compound  space group  system  theory  remark  result  experiment
Al1 Mg3 N3  P6₃/mmc  -  r²SCAN  without LO-TO splitting  ω_max(Γ) 1020 cm⁻¹  -
Ag2 Mn2 Ni1 O6  R3  at a pressure of 6 GPa  GGA-PBEsol  -  highest spin magnetic moment among all atomic sites 2.646 Bohr magnetons  -
Pt2 S3 Te1  Pm  -  r2SCAN+D3(BJ)  -  N(E) within ~0.4 eV of EF 0.153 states/eV per atom  -
Ge1 Pb1 Pt5  P4/mmm  -  HISS  -  bulk modulus K 209 GPa  -
ZnInGaSe3Te  P1  +2.4% uniaxial strain along [100]  HLE17  -  calculated band gap Eg 1.56 eV  -
Pd2GeS6  C2/m  -  GGA-PBEsol  -  conduction-band effective mass 0.71 m₀  -
Ca1 In1 Sn1  P6₃/mmc  at a pressure of 0.5 GPa  r²SCAN  -  V/N 26.6 Å3/atom  -
Ca2 Cr2 Cu2 S5 Te1  Pm  -  GGA-PBEsol  -  lowest zone-center optical phonon frequency (negative if imaginary) 66.91 cm⁻¹  -
PbZrO3  Amm2  +3% shear strain between [100] and [010]  r²SCAN  -  calculated band gap Eg 3.08 eV  -
C₁₄H₆Mn₂O₆  P1̄  at a pressure of 3 GPa  PET-OMAD-S+D3(BJ) (machine-learned potential)  -  V/N 9.8 Å3/atom  C14H6Mn2O6 (P-1) at ambient pressure: volume = 12.14 Å³/atom (150 K, diffraction)
Mg1 O3 Zn2  I4̄m2  -  SevenNet-l3i5 (machine-learned potential)  -  E_f -1.83 eV/atom  -
Ga4 Pd1 Sc5  P4/mmm  -  GGA-PBEsol  -  V/N 18.0 Å3/atom  -
As1 In1 Na1  C2/m  biaxially strained by +0.5% in the (001) plane  BLYP  -  N(E) within ~0.2 eV of EF 0.084 states/eV per atom  -
Ag1 Hf1 Zr1  I4mm  -  WC  doubtful: it includes the strain energy of another functional's geometry  energy difference ΔE with respect to the P4/nmm phase -2.36 meV per atom  -
Cu1 Ta9  Cmmm  at a pressure of 3 GPa  PET-OMAD-S (machine-learned potential)  -  V/N 16.8 Å3/atom  -
C1 Cr2 P4 Ti2 Zr1  Imm2  -  PBEsol+DMFT  -  largest long-lived d-shell local moment in the paramagnetic state 2.780 Bohr magnetons; maximum short-time (τ = 0) d-shell moment 3.176 Bohr magnetons  -